Calculations on Ir2AgCuAl12 [#156] (at 15 GPa) with vdW-DF-C09 yield a theoretical energy band gap of 0.00 eV.
Calculations on rutile HfO2 with PET-MAD-S 1.6 (machine-learned potential) yield a cell volume per atom of 12.5 Å³/atom. Experiment gives HfO2 (P21/c) a volume of 11.53 Å³/atom (diffraction).
Calculations on Y2STe2 [#187] with GW (G₀W₀@PBE) yield a theoretical energy band gap of 1.73 eV.
With PBE+rVV10L, we obtain for ScCu2 [#139] (-1.6% biaxial strain in the (001) plane) a cell volume per atom of 14.9 Å³/atom.
With r2SCAN+D3(BJ), we obtain for demicheleite-(Cl) (BiSCl) (at 1.5 GPa) a longest S–neighbour distance in the first coordination sphere of 2.694 Å and a volumetric strain of -4.849 %.
With GGA-PBEsol, we obtain for AlTaO4 [#115] (at 1.5 GPa) a lattice parameter a of 3.380 Å, a unit-cell parameter c of 5.088 Å, a mass per unit volume of 7.767 g/cc, a mean distance to the closest neighbouring atom of 1.908 Å, a shortest O nearest-neighbour distance of 1.908 Å and a longest O–neighbour distance in the first coordination sphere of 1.909 Å. When AlTaO4 (alumotantite, Pbcn) at ambient pressure is measured, the density is 7.47 g/cm³.
Calculations on a 2D sheet of MoS2 (+1.5% uniaxial strain along a shortest lattice vector) with GGA-PBEsol yield a min. optical phonon freq. at Γ (imag. as negative) of 283.5 1/cm.
Calculations on CuAg7O4 [R-3m] with MACE-MPA-0 (machine-learned potential) yield a cell volume per atom of 17.9 Å³/atom.
Calculations on a 2D sheet of TlGaSe2 with GGA-PBEsol (remark: doubtful) yield an ionization potential of 5.21 eV.
With r²SCAN, we obtain for PdAuAg6 [#123] (-2.4% biaxial strain in the (001) plane) a mean density of states in a window of roughly ±0.2 eV centred on EF of 0.202 states/eV per atom, a strain-induced change in total energy of 6.812 meV atom⁻¹ and an average in-plane stress (tensile positive) of -2.961 GPa.
With LDA, we obtain for Sn2SeTe [R-3m] (+1.5% uniaxial strain along [1-100]) a strain-induced change in total energy of 1.251 meV atom⁻¹ and a uniaxial stress σ (positive in tension) of 0.953 GPa.
With HSE, we obtain for stishovite (SiO2) [P42/mnm] a theoretical energy band gap of 7.19 eV. In the lab, it shows an optical gap of 8.75 eV (single crystal, 290 K, optical absorption threshold).
With LDA, we obtain for Zn4S2SeTe [#156] a cell volume per atom of 21.5 Å³/atom.
Calculations on a sheet of ScSbSeTe2 with GGA-PBE (remark: doubtful) yield an ionization potential of 5.79 eV.
Calculations on In4PN3 [#215] with GGA-PBE yield a cell volume per atom of 18.4 Å³/atom.
With GGA-PBE, we obtain for TiNiSi4 [#38] (remark: doubtful: it includes the strain energy of another functional's geometry) a formation energy per atom of -0.19 eV/atom.
Calculations on BAlAsSb [#160] with GGA-PBE yield a min. optical phonon freq. at Γ (imag. as negative) of 78.14 1/cm.
With GGA-PBE, we obtain for Y5Fe5Cd [#63] a maximum spin magnetic moment on a single atom of 1.750 Bohr magnetons.
With GGA-PBEsol, we obtain for GePb4C4Sn [#44] a mean density of states in a window of roughly ±0.2 eV centred on EF of 0.158 states/eV per atom.
With TPSS, we obtain for GaY2BN4 [Pm] a theoretical energy band gap of 1.79 eV.
Calculations on CoPd2Ni [Cm] with MACE-MPA-0 (machine-learned potential) yield a min. optical phonon freq. at Γ (imag. as negative) of 101.0 1/cm.
Calculations on ordered Mg0.75Cd0.25O [#8] (at 4 GPa) with GGA-PBEsol yield a longest Cd–neighbour distance in the first coordination sphere of 2.254 Å and a volumetric strain of -2.946 %.
Calculations on Ag3CuNi2Sn2 [#115] (-1.6% biaxial strain in the (001) plane) with r²SCAN yield a mean density of states in a window of roughly ±0.2 eV centred on EF of 0.415 states/eV per atom.
With GGA-PBE, we obtain for NaLaHf2O6 [Amm2] a cell volume per atom of 13.9 Å³/atom.